We ran HISS on YAuLi (Cm) and found that its average DOS within approximately ±0.4 eV of the Fermi level is 0.557 states/eV per atom.
When Ga₂Ag₂Se₃Te (R3m, rhombohedral) is calculated with rev-vdW-DF2 (remark: doubtful: it includes the strain energy of another functional's geometry), the ΔH_f is -0.03 eV per atom.
We ran PET-OMAD-S (machine-learned potential) on ZrPtPb (F-43m) and found that its Voigt–Reuss–Hill shear modulus is 55.37 GPa, its E_VRH is 145.5 GPa, its elastic tensor component C11 is 191.2 GPa, its elastic tensor component C12 is 99.53 GPa, its elastic tensor component C44 is 62.83 GPa and its ν (Hill average) is 0.314.
We ran r2SCAN-L on GaTi₃ (Pm3̄m, cubic) and found that its volume is 16.1 Å³ per atom. In the lab, GaTi3 (P63/mmc) shows a volume of 16.54 Å³/atom (diffraction).
When CrMgCl₆ (R3̄, rhombohedral) is calculated with r²SCAN (remark: without LO-TO splitting), the highest phonon wavenumber at q = 0 (without LO–TO splitting) is 306 cm⁻¹.
When Tl₂NaRbSi₂ (P4mm, tetragonal) is calculated with GGA-PBEsol (remark: doubtful), the average DOS within approximately ±0.2 eV of the Fermi level is 0.267 states/eV per atom.
We ran HSE12s on NbTaAsP (Pmm2, orthorhombic) (-1% biaxial strain in the (001) plane) and found that its volume is 16.2 Å³ per atom.
When AgAlSTe (I212121) is calculated with GGA-PBEsol (remark: doubtful), the mean high-frequency relative permittivity is 7.710 and the polarization-averaged long-wavelength refractive index is 2.777.
We ran GGA-PBEsol on Li₃N (lithium nitride) (Pm3̄m, cubic) (remark: without LO-TO splitting) and found that its highest phonon wavenumber at q = 0 (without LO–TO splitting) is 685 cm⁻¹.
We ran r²SCAN on InRhIrTi (I4̄m2, tetragonal) and found that its a is 4.220 angstrom, its cell length c is 7.001 angstrom, its theoretical density is 12.20 g/cm³, its mean nearest-neighbour distance is 2.741 angstrom, its d_min(Ti–first shell) is 2.741 angstrom and its longest Ti–neighbour distance in the first coordination sphere is 2.984 angstrom.
We ran GGA-PBEsol on Ta2CuAs4 (P-4m2) and found that its average DOS within approximately ±0.2 eV of the Fermi level is 0.396 states/eV per atom, its Voigt–Reuss–Hill shear modulus is 38.78 GPa, its E_VRH is 106.0 GPa, its elastic tensor component C11 is 184.5 GPa, its elastic tensor component C12 is 136.6 GPa and its elastic tensor component C13 is 101.8 GPa.
When Hf2CN (Pmmn) is calculated with HSE, the average DOS within approximately ±0.2 eV of the Fermi level is 0.148 states/eV per atom.
When RbTaO₃ (rubidium tantalate) (R3̄, rhombohedral) is calculated with r²SCAN (remark: doubtful: two programs disagree under PBEsol), the CBM effective mass is 1.64 m_e.
We ran MACE-MPA-0 (machine-learned potential) on In₄AsP₂Te (Cmmm, orthorhombic) and found that its volume is 23.8 Å³ per atom.
We ran rVV10 on SO₂ (sulfur dioxide) (Aea2, orthorhombic) (remark: without LO-TO splitting) and found that its highest phonon wavenumber at q = 0 (without LO–TO splitting) is 1223 cm⁻¹. As measured, it has a highest zone-centre phonon of 1322 cm⁻¹ (infrared absorption).
When InMoHf₂ (P4/mmm, tetragonal) (at 6 GPa) is calculated with HSE, the volume is 19.2 Å³ per atom.